First-principles data

## VFeRhPt (space group Pmmm), at 12 GPa
PBEsol results
remark: doubtful
volume: 13 Å³ per atom

## 3R-TaSe2 (space group R3m)
HSE06+D3(BJ) results
volume: 20 Å³ per atom
observed: TaSe2 (P63/mmc): volume = 21.58 Å³/atom (diffraction)

## HgCdSTe (space group R3m)
vdW-DF2 results
volume: 35 Å³ per atom

## FeZr2Ga2 (space group P4/mbm)
PBEsol results
volume: 17 Å³ per atom

## Ga4Y3N7 (space group R3m)
r2SCAN results
volume: 14 Å³ per atom

## Sc3Cd2In (space group P4/mmm)
LDA results
volume: 20 Å³ per atom

## Co2AgAl (space group P4/mmm)
MACE-MPA-0 (machine-learned potential) results
volume: 13 Å³ per atom

## MgBAsO5 (space group P3_121)
HSE06 results
volume: 10 Å³ per atom

## tetragonal magnesium fluoride, (001) biaxial strain, ε = -2%
PBEsol results
volume: 11 Å³ per atom
observed: unstrained MgF2 (P42/mnm): volume = 10.87 Å³/atom (diffraction)

## SrCuMg2F8 (space group Cmmm)
MACE-MPA-0 (machine-learned potential) results
volume: 14 Å³ per atom

## KHSe (space group Cc)
PET-OMAD-S (machine-learned potential) results
volume: 34 Å³ per atom

## Na2K2ZnBi2 (space group R-3m)
PET-OMat-S (machine-learned potential) results
volume: 42 Å³ per atom